Calculated properties

We ran DSH on trigonal KCu$_{3}$S$_{2}$ (potassium copper sulfide) (space group P$\bar{3}$m1) and found that its computed band gap is 3.39 eV. In the lab, KCu3S2 (C2/m) shows a band gap of 1.46 eV (powder, UV-vis absorption).

We ran HSE06 on YZrSnC (space group P63mc) and found that its computed band gap is 0.00 eV.

When orthorhombic Sr$_{4}$SeTe$_{3}$ (space group Cmmm) is calculated with HSE06, the computed band gap is 2.51 eV.

When orthorhombic Ga$_{5}$P$_{3}$As$_{2}$ (space group Imm2) (on the lattice of In5P3As2) is calculated with HSE06, the computed band gap is 0.21 eV. When unstrained GaAs0.4P0.6 (alloy, F-43m) is measured, the band gap is 2.1 eV (300 K).

We ran r2SCAN on tetragonal Y-Ga-Al compound YGaAl$_{2}$ (space group P4/mmm) and found that its computed band gap is 0.00 eV.

We ran optB86b-vdW on rhombohedral TiZrSnSe$_{6}$ (titanium zirconium tin selenide) (space group R3) and found that its computed band gap is 0.00 eV.

We ran DD-r²SCANH+SOC on Cs2LiInCl6 (space group P-3m1) and found that its computed band gap is 7.17 eV.

We ran r2SCAN on tetragonal EuSi$_{2}$ (europium silicide) (space group I4/mmm) and found that its computed band gap is 0.00 eV.

We ran HSE12s on tetragonal VZrTa$_{2}$Ge$_{2}$ (vanadium zirconium tantalum germanide) (space group I4mm) and found that its computed band gap is 0.00 eV.

When orthorhombic HgMg$_{4}$Se$_{2}$Te$_{3}$ (space group Imm2) is calculated with HSE06, the computed band gap is 1.96 eV.

We ran LDA (VWN) on L12 Pt$_{3}$Mn (space group Pm$\bar{3}$m) and found that its computed band gap is 0.00 eV.

We ran r2SCAN on orthorhombic VZr$_{2}$Si$_{2}$Ge (space group Cmmm) and found that its computed band gap is 0.00 eV.

We ran PBEsol on CaSnN2O8 (space group C2/m) and found that its computed band gap is 2.54 eV.

When monoclinic Sn$_{2}$HfS$_{4}$Se$_{2}$ (space group Cm) (+2.4% biaxial strain in the (001) plane) is calculated with rVV10 (remark: doubtful: the gap is so narrow that the bands may be crossed or inverted), the computed band gap is 0.14 eV.

When trigonal Hf-Ti-Rh compound Hf$_{2}$TiRh$_{9}$ (space group P$\bar{3}$m1) is calculated with rev-vdW-DF2, the computed band gap is 0.00 eV.

We ran HSE06 on tetragonal Sr$_{4}$CdS$_{5}$ (strontium cadmium sulfide) (space group I4/mmm) and found that its computed band gap is 2.48 eV.

When trigonal CdZn$_{5}$O$_{6}$ (cadmium zinc oxide) (space group P31m) is calculated with LMBJ, the computed band gap is 2.41 eV.

When MgZn2Se3 (space group I-4m2) (-3% biaxial strain in the (001) plane) is calculated with RS-DDH, the computed band gap is 2.86 eV.

When α-Ti (space group P63/mmc) is calculated with HISS, the computed band gap is 0.00 eV. Measurements on it find a band gap of 0 eV (a metal, no gap).

We ran rSCAN on ThCr2Si2-type Co$_{2}$SrSi$_{2}$ and found that its computed band gap is 0.00 eV.

We ran HSE06 on rhombohedral Y$_{2}$GaTe (yttrium gallium telluride) (space group R$\bar{3}$m) and found that its computed band gap is 0.00 eV.

We ran RS-DDH on Be3CdTe4 (space group Cm) and found that its computed band gap is 2.60 eV.

When tetragonal Fe-Ni-Au compound Fe$_{2}$Ni$_{3}$Au (space group P4/mmm) is calculated with PBEsol, the computed band gap is 0.00 eV.

We ran PBE0 on Y3Sc2Ga2N7 (space group R-3m) and found that its computed band gap is 2.10 eV.

When 1T-HfSe$_{2}$ (space group P$\bar{3}$m1) (+1% uniaxial strain along [0001]) is calculated with TPSSh, the computed band gap is 1.03 eV. When unstrained HfSe2 (P-3m1) is measured, the band gap is 1.1 eV.

When triclinic Zn$_{2}$Ge$_{2}$P$_{2}$SbAs (space group P1) (+2.4% biaxial strain in the (001) plane) is calculated with HSE06, the computed band gap is 0.97 eV.

We ran TASK on LaBiO3 (space group R-3) and found that its computed band gap is 4.43 eV.

We ran HSE06 on tetragonal InBSb$_{2}$ (space group P$\bar{4}$m2) (+1.6% uniaxial strain along [001], other dimensions held) and found that its computed band gap is 0.00 eV.

When monoclinic LaBiO$_{4}$ (lanthanum bismuth oxide) (space group C2/c) is calculated with M06-SX, the computed band gap is 3.18 eV.

When InGaAl4P6 (space group P3m1, no. 156) is calculated with HSE06, the computed band gap is 1.94 eV.

We ran HSE06 on tetragonal perovskite TiPbO$_{3}$ and found that its computed band gap is 3.06 eV.

When cubic Sr$_{2}$RuH$_{6}$ (strontium ruthenium hydride) (space group Fm$\bar{3}$m) is calculated with TASK, the computed band gap is 3.09 eV.